[r²SCAN] AlV₂ [#139]: rms group velocity of electrons at the Fermi energy = 2.99 10⁵ m/s, maximum-to-minimum plasma frequency ratio = 2.87
[a learned potential, harmonic, on a structure that the potential relaxed and DFT didn't] GaBiO₃ [#26]: lowest zone-center optical phonon frequency (MLIP, imaginary shown as negative) = 31 cm-1, ω_max(Γ) (MLIP, no LO-TO splitting) = 719 cm-1, lowest cell-doubling zone-boundary phonon frequency (MLIP, imaginary modes shown as negative) = 18 cm-1, wavenumber of the largest imaginary mode from a machine-learned force field (written as negative, 0 if absent) = 0 cm-1, maximum phonon frequency (machine-learning potential) = 755 cm-1, mean phonon frequency ⟨ω⟩ (MLIP) = 326 cm-1
[HSE] Mo₂ZnLi₂N₄ [#186]: calculated minimum direct energy gap = 2.37 eV
[r2SCAN+rVV10] K₂PdCl₄ (potassium tetrachloropalladate) [#123]: density ρ = 2.76 g/cm³, cohesive energy (E_coh) = 3.31 eV/atom [experiment: density = 2.67 g/cm³ (298 K)]
[r2SCAN, for the best-conducting or the mean polarisation] AgSrO₂ [#123]: ħω at interband Im ε = 1 (best-conducting or mean polarization) = 2.16 eV, first plasmon energy E_p (best-conducting or mean polarisation) = 2.33 eV
[r²SCAN] Ca3TeO6 [P21/c]: density ρ = 4.40 g/cm³, energy above the convex hull of competing phases = -72 meV per atom, cohesive energy (E_coh) = 5.17 eV/atom
[HSE] ZnPtF6 [R-3]: calculated VBM–CBM gap = 4.37 eV
[GGA-PBEsol] ThAsSe [#129]: formation enthalpy = -1.46 eV/atom
[an independent-particle absorption spectrum (r2SCAN+rVV10, shifted to HSE06's gap)] LiAgTe2 [Pnma]: double refraction for 589 nm light = 2.266, index of refraction at 589 nm = 4.91, calculated offset of the absorption edge above E_g = 0.20 eV
[r²SCAN] K₃Ta₃O₁₂B₂ [#189]: ε_∞ = 3.87, lowest optic-mode frequency ω_opt,min = 52 cm-1, highest phonon frequency at Γ with the non-analytical term correction = 1417 cm-1, highest principal index of refraction = 2.00, largest principal component of the Born dynamical charge on tantalum = 8.81 e
[r²SCAN] TaB (tantalum monoboride) [#63]: r2SCAN resistivity of a square wire of width 8 nm at 300 K = 22.7 uOhm cm
[r²SCAN] Mo3Zn2C [P4132]: rms group velocity of electrons at the Fermi energy = 1.96 10⁵ m/s
[r2SCAN+rVV10] Sn₃RbAs₃ [#62]: net spin moment = 0.00 μB/atom
[r2SCAN, for the best-conducting or the mean polarisation] NiSrNa₃Ge [#164]: first plasmon energy E_p (best-conducting or mean polarisation) = 5.00 eV
[DFT-LDA] CdAc₂H₂ [#139]: calculated VBM–CBM gap = 0.00 eV
[HSE] CsBrF₄ (cesium tetrafluorobromate) [#140]: calculated VBM–CBM gap = 5.43 eV
[r²SCAN] AlGaCu [#99]: logarithmic average phonon frequency ω_log in r2SCAN = 16.4 meV, λ_ep⟨(ħω)²⟩ with the r²SCAN functional = 139 meV²
[Boltzmann equation in r2SCAN] Cu2BeSiS4 [I-4], temperature: 300: average lattice thermal conductivity at 300 K (r2SCAN) = 8 W/m-K, lowest principal lattice thermal conductivity at 300 K from the phonon Boltzmann equation with r2SCAN force constants = 7.91 W/m-K, κ_ph anisotropy ratio (max/min, 300 K, r2SCAN-BTE) = 1.04, average relative linewidth ⟨Γ/ω⟩ at 300 K from the r2SCAN phonon Boltzmann equation = 1.9 %, r2SCAN BTE coherent share of κ_lat at 300 K = 2 %
[r2SCAN+rVV10] ReTe₂ (rhenium ditelluride) [#14]: net spin moment = 0.00 μB/atom
[r2SCAN+rVV10] ZrP2 [Pnma]: average volume per atom = 16.7 Å^3/atom [experiment: volume = 16.69 Å³/atom (diffraction)]
[r²SCAN] Ag₅O₂ [#166]: calculated VBM–CBM gap = 0.00 eV
[GGA-PBEsol] W₂TiB₄ [#71]: density ρ = 11.54 g/cm³, total DOS at the Fermi energy = 0.32 per eV per atom
[r2SCAN+rVV10] InLiSiSe₄ [#17]: calculated minimum direct energy gap = 1.84 eV
[r2SCAN+D4] gamma-gallium selenide: density ρ = 5.01 g/cm³, energy above the convex hull of competing phases = -92 meV per atom [experiment: GaSe (hexagonal, layered): density = 5.03 g/cm³]